Computed values

Ga₂ScN₃ [P3m1]; vdW-DF-cx; theoretical band gap 1.99 eV
WS₂ (tungsten disulfide), 2D slab; HSE06 hybrid DFT; theoretical band gap 2.42 eV
LaYAl₂O₆ [R32], +1.2% biaxial strain in the (0001) plane; HSE06@PBE; theoretical band gap 6.70 eV
tetrataenite (NiFe), +2% biaxial strain in the (001) plane; r2SCAN meta-GGA; theoretical band gap 0.00 eV
MgCdSe₂ [R3m], at 4.5 GPa; GLLB-SC; theoretical band gap 2.90 eV
GeSnSe₄, 2D slab, +3.2% biaxial strain in its plane; DFT (PBE); theoretical band gap 0.38 eV
CdS (cadmium sulfide) [P6₃mc]; DFT (PBE); theoretical band gap 1.06 eV [measured: CdS (sphalerite, F-43m): band gap 2.42 eV (298 K)]
GaAlN₂ [P3m1], -1% biaxial strain in the (0001) plane; PBE+SOC; theoretical band gap 3.00 eV
Mg3Zn2CdS3Se3 [P31m], -2.4% uniaxial strain along [0001]; HSE06@PBE; theoretical band gap 2.90 eV
Si₃C₅, 2D slab; r2SCAN meta-GGA; theoretical band gap 0.88 eV
Ru₂GeSi [P2₁], -2.25% uniaxial strain along [010]; WC (remark: doubtful: the gap is so narrow that the bands may be crossed or inverted); theoretical band gap 0.05 eV [measured: unstrained RuSi0.5Ge0.5 (alloy, P213): band gap 0.2 eV (electrical transport)]
TiSi (titanium monosilicide) [Cmmm], started as Cmmm; DFT (PBEsol); theoretical band gap 0.00 eV [measured: TiSi (Pnma): band gap 0 eV (metallic, no gap)]
macedonite (lead titanate), +2.4% biaxial strain in the (100) plane; HSE06 hybrid DFT; theoretical band gap 2.94 eV
antifluorite rubidium telluride; GW (G0W0 from PBEsol); theoretical band gap 3.36 eV [measured: Rb2Te (phase not stated): band gap 3.3 eV]
Mg₃AsH₃ [Pm3̄m]; WC; theoretical band gap 1.90 eV
TaNbAsP [Imm2], +3% biaxial strain in the (010) plane; DFT (PBEsol); theoretical band gap 0.00 eV